First-principles data

Crystal & Symmetry & Case & Functional & Remark & Result & observed \\
\hline
SnAuLi & F$\bar{4}$3m, #216 & - & r²SCAN & - & D$_{calc}$ 8.46 g/cc; decomposition energy (negative if stable) 13 meV atom⁻¹; crystal binding energy relative to isolated atoms 3.17 eV/atom; electronic DOS g(E$_F$) 0.40 per eV per atom & - \\
Ti2WOs3Si3 & Ima2 & - & PBE & - & atomic volume 14.5 Å³/atom & - \\
ordered K$_{0.2}$Li$_{0.8}$Br & P2$_1$, #4 & compare: mixture & PBEsol against the same mixture & - & PBEsol decomposition energy ΔE$_{decomp}$ (compound minus competing-phase mixture) 32 meV atom⁻¹ & - \\
ordered Zr$_3$Cd$_{0.5}$Zn$_{0.5}$ & P4/mmm, #123 & - & PBEsol & - & D$_{calc}$ 7.16 g/cc; electronic DOS g(E$_F$) 1.06 per eV per atom & - \\
cesium hexafluorotantalate & R$\bar{3}$m, #166 & - & PBE & - & atomic volume 20.9 Å³/atom & - \\
ZnNa$_4$O$_3$ & P$\bar{1}$, #2 & start: r²SCAN & GW (G0W0 from r2SCAN) & - & computed bandgap energy 3.82 eV & - \\
Pb$_2$TlTe$_4$ & R$\bar{3}$m, #166 & - & r2SCAN+rVV10 & - & atomic volume 33.8 Å³/atom & - \\
copper(II) bromide & C2/m, #12 & - & r2SCAN+rVV10 & - & D$_{calc}$ 4.93 g/cc; decomposition energy (negative if stable) -89 meV atom⁻¹; crystal binding energy relative to isolated atoms 2.79 eV/atom & density 4.71 g/cm³ (293 K), cohesive energy 169 kcal/mol (298 K) \\
U2BN & R-3m & - & r²SCAN & - & total magnetic moment per atom 0.00 μB/atom & - \\
PbCdRh & Pnma, #62 & - & r²SCAN & - & compression modulus 82 GPa & - \\
TmIr & Pm-3m & - & r²SCAN & 4f moments left out & total magnetic moment per atom 0.00 μB/atom & - \\
Fe$_5$K$_2$S$_6$ & F222, #22 & - & r²SCAN & - & E$_f$ -0.83 eV/atom & - \\
TcCrF$_6$ & I4/mmm, #139 & - & r2SCAN+U & - & max. atomic moment 3.08 μ_B; magnetization 0.00 T; energy gain of the FM state over the most stable alternative spin configuration -26 meV per magnetic atom & - \\
Sn$_3$La$_2$Ca$_3$ & P6$_3$/mcm, #193 & - & r2SCAN+rVV10 & - & D$_{calc}$ 4.63 g/cc; decomposition energy (negative if stable) 35 meV atom⁻¹; crystal binding energy relative to isolated atoms 4.01 eV/atom; electronic DOS g(E$_F$) 0.14 per eV per atom & - \\
FeAgF$_4$ & R$\bar{3}$, #148 & - & r²SCAN & - & D$_{calc}$ 4.74 g/cc; crystal binding energy relative to isolated atoms 3.96 eV/atom & - \\
copper pyrovanadate & Fdd2, #43 & - & r2SCAN+U & - & atomic volume 12.8 Å³/atom & volume 12.71 Å³/atom (diffraction) \\
Ni$_2$TlSe$_3$ & P$\bar{3}$m1, #164 & - & PBE & - & E$_f$ -0.34 eV/atom & - \\
ScMn3FeIr5 & I41md & - & r²SCAN & - & max. atomic moment 3.62 μ_B; energy gain of the FM state over the most stable alternative spin configuration -271 meV per magnetic atom & - \\
BaSrPBr & R3m & - & r²SCAN & - & atomic volume 34.7 Å³/atom & - \\
NiKF$_2$ & P4/mmm, #123 & - & r2SCAN linear response & - & linear-response magnon bandwidth W 90 meV; Curie-Weiss temperature from linear response -166 K; spin-wave velocity v$_{sw}$ from linear-response theory 31.9 km/s & - \\
Sn$_2$AuSc$_2$Li & I$\bar{4}$2d, #122 & - & r²SCAN & - & total magnetic moment per atom 0.00 μB/atom & - \\
MnV2N3 & P-62m & no spin & r²SCAN & - & D$_{calc}$ 6.70 g/cc; crystal binding energy relative to isolated atoms 5.39 eV/atom; electronic DOS g(E$_F$) 0.671 per eV per atom & - \\
Al$_3$Rh & P6$_3$/mmc, #194 & - & r²SCAN & - & computed bandgap energy 0.00 eV & - \\
Bi$_2$LaO$_4$I & P4/mmm, #123 & - & PBE & - & atomic volume 20.1 Å³/atom & volume 19.32 Å³/atom (diffraction) \\